According to GFN1-xTB (tight binding), AlAs2Ga3NP (space group Cm, monoclinic) has a transverse acoustic velocity vT in polycrystalline form of 2.823 km/s and a Debye temperature (elastic) of 345.8 K. At the DD-r2SCANH level, a calcium-on-zirconium substitution (Ca_Zr) in pyrochlore La2O7Zr2 (1/8 substitution) shows a theoretical largest spacing between adjacent energy levels near the Fermi level of 4.777 eV, a theoretical gap between the highest occupied and lowest unoccupied levels of 0.000 eV, a total spin magnetic moment of the cell of 2 Bohr magnetons and a largest local magnetic moment (spin contribution) of 0.251 Bohr magnetons. According to DFT-r2SCAN, MnP-type NiSi (space group Pnma, orthorhombic) has an atomic volume of 11.9 Å³ per atom. In the lab, it shows a volume of 12.10 Å³/atom (diffraction). At the DFT-r2SCAN level, the BaIn6Pt4(001) surface (space group I-42m, tetragonal) (14.9-Å-thick slab) shows a surface energy per unit area of 1.06 J/m^2. At the DFT-HSE06 level, a cobalt-on-copper substitution (Co_Cu) (next to 8 Al and 4 Pt) in Al3Cu2Pt3 (space group P4mm, tetragonal) (1/8 substitution) (remark: doubtful) shows a substitutional energy of 0.11 eV. According to DFT-r2SCAN, a neutral In vacancy in MgSc2InN (space group P4/mmm) (30-atom cell, from the pure elements) has a defect formation enthalpy ΔHf of 3.50 eV. At the DFT-PBEsol level, Ag12AlGaIn2 (space group I4/mmm, tetragonal) shows an enthalpy of formation of -0.06 eV/atom. At the DFT-r2SCAN level, a neutral O vacancy (next to 1 Co and 1 Ge) in Sr2CoGe2O7 (space group P-421m) (48-atom cell, from the pure elements) shows a defect formation enthalpy ΔHf of 3.62 eV. According to DFT-r2SCAN, the (001) surface of TaSi (space group P213) (10.0 Å film) has a N(E) within ~0.2 eV of EF of 0.399 states/eV per atom. At the DFT-r2SCAN level, FeNb2Ta3 (space group Cmmm, orthorhombic) shows a length of lattice vector a of 4.548 Å, a unit-cell parameter b of 13.68 Å and a c of 3.256 Å. At the mBEEF level, a (0001) film of Nb4W3 (about 13 Å thick ({111} on the underlying cubic axes), with Cr for the outermost W) (remark: doubtful) shows a N(E) within ~0.2 eV of EF of 0.875 states/eV per atom. According to DFT-PBEsol, BiS3Sc4 (space group Pmmm, orthorhombic) has an enthalpy of formation of -1.57 eV/atom.